Task: estimate the DFT-r2SCAN result for Nb3V2Cr (Cmmm) (+3.6% biaxial strain in the (001) plane, other dimensions held).
Answer: electronic DOS in a window of about ±0.2 eV centered on the Fermi energy 1.467 states/eV per atom, strain energy 46.37 meV/atom and direction-averaged in-plane stress σip (positive for tension) 12.48 GPa

Q: What does PET-MAD-S 1.6+D3(BJ) (machine-learned potential) give for HfS₂Cl₂ (P1̄)?
A: The formation energy per atom is -1.7 eV/atom.

Task: estimate the PBEsol+SOC result for InAl₃Sb₄ (P3m1).
Answer: minimum optical phonon frequency ω_min at the Γ point (imaginary modes negative) 31.16 cm^-1

Task: estimate the rVV10 result for MgSnO₃ (magnesium metastannate) (P2₁/m) (-3% biaxial strain in the (001) plane).
Answer: strain energy 11.01 meV/atom and direction-averaged in-plane stress σip (positive for tension) -4.309 GPa

Task: estimate the DFT-r2SCAN result for Ca₂CuO₂F₂ (I4/mmm).
Answer: minimum optical phonon frequency ω_min at the Γ point (imaginary modes negative) -110.5 cm^-1

Task: estimate the DFT-r2SCAN result for Zr₄PdZn (P4/mmm).
Answer: out-of-plane (c-axis) ρλ product 20.92 10⁻¹⁶ Ω m²

Q: What does DFT-PBEsol give for half-Heusler HfPtGe (+3.6% uniaxial strain along [001])?
A: The V/N is 19 Å^3/atom.

Task: estimate the WC result for MgSnP₂O₈ (C2/m) (remark: doubtful: it includes the strain energy of another functional's geometry).
Answer: formation energy per atom -2.2 eV/atom

Q: What does DFT-PBEsol give for Y₆Si₃Te₂S (C2/m)?
A: The electronic DOS in a window of about ±0.4 eV centered on the Fermi energy is 0.312 states/eV per atom, the isotropic shear modulus μ (Hill approximation) is 41.12 GPa, the isotropic Young's modulus in the Voigt–Reuss–Hill (VRH) scheme is 104.3 GPa, the maximum zone-centre phonon frequency ω_max of the modelled cell is 280.5 cm^-1, the ΔH_mix relative to Y₂SiTe (P4/mmm) and Y₂SiS (P4/mmm) is 3.149 meV/atom and the Poisson's ratio νH in the Hill approximation is 0.269.

Task: estimate the DFT-PBEsol result for LaCuOS (lanthanum copper oxysulfide) (P4/nmm).
Answer: V/N 16 Å^3/atom
In experiments on LaCuOS (P4/nmm), the volume is 17.00 Å³/atom (diffraction).

Task: estimate the GAM result for Cd₂SiTe₄ (I4̄2m).
Answer: V/N 38 Å^3/atom

Task: estimate the DFT-HSE06 result for YIn₂AlN₄ (I4̄) (on the lattice of ScIn2AlN4).
Answer: calculated Eg (direct) 2.920 eV

Q: What does DFT-r2SCAN give for K2CaCdSb2 (P-4m2) (remark: without LO-TO splitting)?
A: The ω_max(Γ) is 208 cm^-1.

Q: What does PET-MAD-S 1.6 (machine-learned potential) give for Ba₃MoO₆ (C2/m) (+1% biaxial strain in the (010) plane)?
A: The strain energy is 1.692 meV/atom and the direction-averaged in-plane stress σip (positive for tension) is 1.568 GPa.

Q: What does vdW-DF2 give for LiSeAsS (Pm)?
A: The formation energy per atom is -0.7 eV/atom.

Q: What does GW (G0W0@r²SCAN) give for Cd2GeSiN4 (I-4)?
A: The calculated Eg (direct) is 2.920 eV.